At the DFT (LDA) level, CdCl2 (space group R-3m) shows a computed Eg (direct) of 3.325 eV. As measured, CdCl2 (R-3m) has a band gap of 6.4 eV (single crystal, near-normal-incidence reflectance).
According to MACE-MPA-0+D3(BJ) (machine-learned potential), W2S3Se (space group P3m1, #156) has a mean atomic volume of 18.5 Å^3/atom.
At the DFT-PBE level, Sr3SiSe (space group P3m1, #156) shows a cell parameter a of 4.972 angstrom, a c of 8.276 angstrom, a theoretical density of 3.467 g cm⁻³, an average nearest-neighbor distance of 3.122 angstrom, a shortest Sr–X distance (X in the first shell) of 2.967 angstrom and a maximum first-shell bond length around strontium of 3.987 angstrom.
According to PET-MAD-S 1.6 (machine-learned potential), GeBi2S2Te2 (space group I-4m2, #119) (under 6 GPa) has a mean atomic volume of 25.6 Å^3/atom.
At the DFT (LDA) level, TiAl3N4 (space group P-43m, #215) (under 4 GPa) shows a mean atomic volume of 10.5 Å^3/atom.
At the DFT-PBE level, KRu2S6 (space group Fd-3m, #227) shows a near-Fermi-level density of states (DOS, window half-width ≈ 0.4 eV) of 1.043 states/eV per atom.
According to DFT-PBEsol, SnGeSi2O8 (space group Immm, #71) (shear strain of +1.5% between the [001] and [100] directions) has a lowest Γ-point phonon frequency excluding acoustic modes (imaginary reported as negative) of 132.3 cm^-1, a mean high-frequency relative permittivity of 3.995 and a static refractive index n(0) averaged over directions of 1.999.
At the PET-OMat-S (machine-learned potential) level, Hg3S2Se (space group I-4m2, #119) shows a mean atomic volume of 28.2 Å^3/atom.
At the DFT-PBE level, CaGaGeH (space group P3m1, #156) shows a computed bandgap energy of 0.45 eV.
At the DFT (LDA) level, InAlN2 (space group P3m1, #156) shows a computed Eg (direct) of 0.634 eV. In experiments on Al0.5In0.5N (alloy, wurtzite, P63mc), the optical gap is 2.56 eV (film, sputtered on sapphire, degenerate n-type 10^20-10^21 cm-3, Burstein-Moss shifted).
At the r²SCAN+D3(BJ) level, InAlPCl (space group R3m) (on the lattice of AuAlPCl) shows a near-Fermi-level density of states (DOS, window half-width ≈ 0.2 eV) of 0.098 states/eV per atom.
According to SCAN, B2 cesium iodide (under 2 GPa) has a computed bandgap energy of 4.46 eV. In the lab, CsI (Pm-3m) at ambient pressure shows a band gap of 6.0 eV.